Computed values

[GGA-PBE] CsCl-type GaIr (remark: doubtful: it includes the strain energy of another functional's geometry): E_form = -0.31 eV/atom [lab value: formation enthalpy = -86.6 kJ/mol (298 K, direct synthesis calorimetry)]
[PET-OMAD-S (machine-learned potential)] SrAs [P-62m]: elastic stiffness c44 = 27.63 GPa, VRH Poisson's ratio = 0.266, longitudinal sound velocity vl (polycrystalline) = 3.965 km s⁻¹, speed of sound (shear waves, polycrystal) = 2.238 km s⁻¹, Debye temperature from elastic constants = 238.8 K